At the PBEsol level, PbSb$_2$O$_6$ (#146) shows a bulk modulus B$_0$ of 56 GPa.

According to PBEsol, Li2HOCl (Pnma) (+2.4% biaxial strain in the (001) plane, other dimensions held) has a calculated E$_g$ (direct) of 5.103 eV.

According to mBJ, bridgmanite (MgSiO3) (Pnma) (+1.5% uniaxial strain along [100]) has a m$_e$* of 0.51 m0.

According to SevenNet-l3i5 (machine-learned potential), ordered Sr$_{0.5}$Ca$_{0.5}$FeO$_3$ (#123) has a bulk modulus B$_0$ of 122 GPa.

According to PBE, Ir$_3$Mn$_3$La$_2$Ge$_4$ (#10) (biaxially strained by +0.75% in the (001) plane) has a magnetic moment per atom of 0.61 μ_B/atom.

At the Stillinger-Weber (force field) level, CdZn2Se3 (P3m1) shows a G$_{VRH}$ of 29.74 GPa, a Hill-averaged Young's modulus of 76.92 GPa, a stiffness matrix element C11 of 114.4 GPa, a stiffness matrix element C12 of 45.24 GPa, a stiffness matrix element C13 of 36.56 GPa and a stiffness matrix element C33 of 96.56 GPa.

According to PBEsol, SnCdF$_6$ (#148) has a density of 4.715 g/cc, a nearest-neighbor distance averaged over all atoms of 2.009 angstrom, an a-axis length of 5.348 angstrom, a cell parameter along the c axis of 14.72 angstrom and a mean bond length between the Cd site and its 6 nearest neighbours of 2.219 angstrom. In experiments on SnCdF6 (R-3), a = 5.37, c = 14.47 Å (diffraction).

According to MACE-MPA-0 (machine-learned potential), AlY$_3$O$_6$ (#146) has a cell volume per atom of 13.0 Å^3/atom.

At the PBE+D3(BJ) level, trigonal copper bismuth aluminum selenide (CuBi2AlSe5) (P3m1, no. 156) shows a ΔH$_f$ of -0.37 eV per atom.

According to LDA, WTiNbSi$_6$ (#3) (remark: doubtful: it includes the strain energy of another functional's geometry) has a ΔH$_f$ of -0.57 eV per atom.

According to r2SCAN, Ir$_2$RuWO$_8$ (#65) (biaxially strained by -3% in the (100) plane) has a cell volume per atom of 10.5 Å^3/atom.

At the PBEsol level, ordered Si$_{0.5}$Sn$_{0.25}$Ge$_{0.25}$ (#115) shows a stiffness matrix element C44 of 55.58 GPa, a Poisson's ratio (Voigt–Reuss–Hill average) of 0.233, an empirically predicted hardness H$_V$ of 6.821 GPa, an isotropic aggregate V$_P$ of 5.503 km s⁻¹, an isotropic aggregate V$_S$ of 3.249 km s⁻¹ and a Debye temperature derived from elastic moduli of 371.5 K.